First-principles data

At the GFN1-xTB (tight binding) level, TiS [P-6m2] (+2% uniaxial strain along [0001], other dimensions held) (remark: without LO-TO splitting) shows a highest optical phonon frequency at Γ of 275 1/cm.
At the DFT-PBEsol level, wurtzite mercury selenide [P63mc] shows a B0 of 51 GPa. As measured, HgSe (zinc blende, F-43m) has a bulk modulus of 51.6 GPa (high-pressure elastic constant measurement).
According to PBE+U, Ag2CrF7Zn [Imma] has a highest spin magnetic moment among all atomic sites of 2.920 Bohr magnetons.
According to DFT-PBE, tetragonal lead titanate [P4mm] (+2% biaxial strain in the (110) plane, other dimensions held) has a ⟨dNN⟩ of 1.994 Å, a minimum distance from O to its nearest neighbors of 1.731 Å and a maximum first-shell bond length around oxygen of 2.011 Å.
At the PET-MAD-S 1.6 (machine-learned potential) level, ordered Sn0.5Si0.5O2 [Pc] (+1% uniaxial strain along [010]) shows a mean atomic volume of 17.4 Å³ per atom.
According to DFT (r2SCAN), BaNiO3Rb [Cmce] has a total magnetic moment per atom of 0.00 μ_B/atom.
According to DFT-PBEsol, AgLaSb2 [P4/nmm] (+2.4% biaxial strain in the (100) plane) has a D(E) averaged from about 0.2 eV below to about 0.2 eV above EF of 0.243 states/eV per atom and an average in-plane stress (tensile positive) of 2.550 GPa.
At the DFT-PBEsol level, In2SbAl2As5 [R3m] shows a mean atomic volume of 26.9 Å³ per atom.
According to MACE-MPA-0 (machine-learned potential), CsLaNb2O7 [P4/mmm] (+1.5% uniaxial strain along [001]) has a mean atomic volume of 16.4 Å³ per atom. In experiments on unstrained CsLaNb2O7 (P4/mmm), the volume is 15.49 Å³/atom (296 K, diffraction).
At the DFT (LDA) level, GeTiW [P-62m] shows a computed band-gap energy of 0.00 eV.
At the PBE+D3(BJ) level, ordered GaTe0.5Se0.5 [P-3m1] shows a mean atomic volume of 27.2 Å³ per atom.
At the PET-OMAD-S (machine-learned potential) level, GePb3 [P-4m2] (at 1 GPa) shows a mean atomic volume of 35.4 Å³ per atom.
At the DFT (r2SCAN) level, HfSi5N8 [R-3m] shows a theoretical density of 5.588 g/cc, a ⟨dNN⟩ of 1.840 Å, a cell length a of 5.629 Å, a lattice constant c of 14.00 Å and a ⟨d⟩ from the Hf site to its 6 NNs of 2.074 Å.
According to DFT-PBE, La3BiAl2O9 [P4/mmm] (remark: doubtful: it includes the strain energy of another functional's geometry) has a heat of formation of -2.48 eV/atom.
According to DFT (r2SCAN), hcp zirconium (-3% biaxial strain in the (10-10) plane) (remark: doubtful) has a mean carrier speed at the Fermi energy of 3.295 10⁵ m/s.
According to DFT-PBE, FeSb2 [I4/mcm] (+1% uniaxial strain along [001]) has a D(E) averaged from about 0.2 eV below to about 0.2 eV above EF of 0.821 states/eV per atom and a highest spin magnetic moment among all atomic sites of 1.749 Bohr magnetons.
At the DFT-PBEsol level, scandium arsenide [P63/mmc] (started as NiAs type) shows a heat of formation of -1.33 eV/atom. When ScAs (NaCl type, Fm-3m) is measured, the formation enthalpy is -272.7 kJ/mol (298 K).
According to MACE-MPA-0+D3(BJ) (machine-learned potential), C40 tungsten disilicide (-1.5% biaxial strain in the (0001) plane) has a mean atomic volume of 12.9 Å³ per atom. As measured, unstrained WSi2 (I4/mmm) has a volume of 13.48 Å³/atom (diffraction).
According to DFT-PBE, Ga2NP [R3m] (at 3 GPa) has a mean atomic volume of 15.7 Å³ per atom.
According to DFT-PBEsol, FeNi5Pt2 [P4/mmm] has a total magnetic moment per atom of 0.83 μ_B/atom.
At the DFT-PBE level, InGaZnO4 [R3m] (-0.5% uniaxial strain along [11-20]) shows a lattice constant c of 26.19 Å, a theoretical density of 6.124 g/cc, a ⟨dNN⟩ of 2.011 Å, a minimum distance from In to its nearest neighbors of 2.215 Å, a maximum first-shell bond length around indium of 2.225 Å and a ⟨ε⊥⟩ of 0.170 %. As measured, InGaZnO4 (R-3m) has a density of 6.1 g/cm³ (single crystal, epitaxial film, X-ray reflectivity).
According to PET-MAD-S 1.6 (machine-learned potential), hafnium nitride [P63/mmc] (remark: without LO-TO splitting) has a highest optical phonon frequency at Γ of 631 1/cm.
According to DFT-PBEsol, GePt2Si2 [I4/mmm] has a theoretical density of 10.65 g/cc, a ⟨dNN⟩ of 2.498 Å, a cell length a of 3.972 Å, a lattice constant c of 10.25 Å and a ⟨d⟩ from the Pt site to its 4 NNs of 2.441 Å.
According to DFT-PBEsol, ZB gallium arsenide (at 3 GPa) has a directionally averaged hole effective mass (harmonic mean) of 0.097 m_e. As measured, GaAs (F-43m) at ambient pressure has a hole mass of 0.5 m_e (averaged).
According to SevenNet-l3i5 (machine-learned potential), ordered Hf0.5Ti0.5O2 [I-4m2] has a mean atomic volume of 13.0 Å³ per atom.
According to DFT (LDA), CSi3Sn2 [P3m1] has a D(E) averaged from about 0.2 eV below to about 0.2 eV above EF of 0.143 states/eV per atom, a shear modulus (VRH average) of 48.55 GPa, a polycrystalline Young's modulus (Hill) of 122.5 GPa, a C11 of 146.1 GPa, a C12 of 53.23 GPa and a C13 of 43.47 GPa.
At the DFT-PBE level, C3Ge2Pb5 [Imm2] shows a theoretical density of 8.360 g/cc, a ⟨dNN⟩ of 2.412 Å, a cell length a of 3.997 Å, a lattice parameter b of 20.98 Å, a lattice constant c of 5.767 Å and an avg. 1NN shell distance (Pb site) of 2.373 Å.
According to DFT-PBEsol, ordered Hf0.25Zr0.75O2 [C2/m] has a heat of formation of -3.55 eV/atom.
At the DFT-PBEsol level, LaLuAl2O6 [P4/mmm] (at 2.5 GPa) shows a mean atomic volume of 10.1 Å³ per atom.
According to DFT (r2SCAN), CrB-type CuZr has a mean atomic volume of 17.4 Å³ per atom.
At the DFT-PBE level, defect chalcopyrite cadmium gallium selenide [I-4] shows a mean atomic volume of 27.0 Å³ per atom. Experimentally, CdGa2Se4 (I-4) has a volume of 25.28 Å³/atom (diffraction).
At the GFN1-xTB (tight binding) level, Ni3PdSi4 [Pm] (+0.75% biaxial strain in the (100) plane) (remark: doubtful: it relaxed to a cell whose proportions differ from the given one's by over 8%) shows a mean atomic volume of 14.5 Å³ per atom.